DFT results

Crystal & Symmetry & Method & Result \\
\hline
Ba$_4$CoO$_5$ & P4/nmm & DFT (r2SCAN) & magnetic moment per atom 0.0 μ_B/atom \\
SrAl2O4 & R-3 & DFT (r2SCAN) & density 3.39 g cm⁻³; energy above the convex hull of competing phases 97 meV/atom; atomization energy per atom 6.13 eV atom⁻¹ \\
Th$_3$Ru$_4$Os$_2$P$_6$ & I4/mmm & DFT (r2SCAN) & calculated E$_{gap}$ 0.0 eV \\
MgMn$_2$Ti$_2$O$_8$ & P$\bar{1}$ & DFT (PBE) & magnetic moment per atom 0.0 μ_B/atom \\
BaGa2Se4 & Cccm & DFT (PBE) & magnetic moment per atom 0.0 μ_B/atom \\
EuIr$_2$ & Fd$\bar{3}$m & the Hubbard-I limit (on PBEsol, with multiplets scaled to measurement) & f-ion valence in the Hubbard-I approximation 3; VB → f electron transfer energy in the Hubbard-I limit 0.4 eV \\
NaTl$_2$Fe$_3$O$_6$ & P1 & DFT (r2SCAN) & formation energy from the elements -1.4 eV atom⁻¹ \\
KFePO$_4$ & Pmn2$_1$ & r2SCAN+U+rVV10 & magnetic moment per atom 0.0 μ_B/atom \\
Mn$_4$FeSb$_5$ & C2/c & DFT (r2SCAN) & formation energy from the elements -0.2 eV atom⁻¹ \\
HfMn5Rh6 & C2/m & DFT (r2SCAN) & calculated E$_{gap}$ 0.0 eV \\
LaHSe & P-62m & DFT (PBE) & density 5.83 g cm⁻³; atomization energy per atom 4.44 eV atom⁻¹ \\
Cr$_3$Pt & Pm$\bar{3}$n & DFT (PBE) & magnetic moment per atom 0.0 μ_B/atom \\
TaWB$_6$ & P6$_3$/mmc & DFT (r2SCAN) & volume 9 Å3/atom \\
V$_2$GaB & Cmcm & DFT (r2SCAN) & formation energy from the elements -0.5 eV atom⁻¹ \\
Np$_2$Ir$_2$Si & I4/mmm & DFT (r2SCAN) & volume 20 Å3/atom \\
Ba$_3$CdTa$_2$O$_9$ (barium cadmium tantalate) & P$\bar{3}$m1 & DFT (r2SCAN) & volume 15 Å3/atom \\
VAs$_2$ (vanadium diarsenide) & C2/m & the RPA on formation and cohesion (on PBEsol's orbitals) & RPA cohesive energy 4.03 eV atom⁻¹ \\
Tl$_2$CaTa$_2$O$_7$ & C2/m & hybrid DFT (HSE06) & calculated direct gap E$_g$^dir 3.54 eV \\
RbLa$_2$CuS$_6$ & Imm2 & r2SCAN+rVV10 & formation energy from the elements -1.6 eV atom⁻¹ \\
Sc5NiSi2 & Cmcm & DFT (PBE) & volume 19 Å3/atom \\
CaMnF$_3$ & Pm$\bar{3}$m & r2SCAN+U & volume 17 Å3/atom \\
Gd2PbGe2 & P4/mbm & DFT (r2SCAN) & bulk modulus B$_0$ 70 GPa \\
LiPt$_4$Ga$_2$ & P4$_2$/mnm & DFT (r2SCAN) & formation energy from the elements -0.6 eV atom⁻¹ \\
ordered Cs$_{0.5}$Rb$_{0.5}$LuO$_2$ & Pnma & hybrid DFT (HSE06) & calculated direct gap E$_g$^dir 4.62 eV; density 7.69 g cm⁻³; energy above the convex hull of competing phases 8 meV/atom \\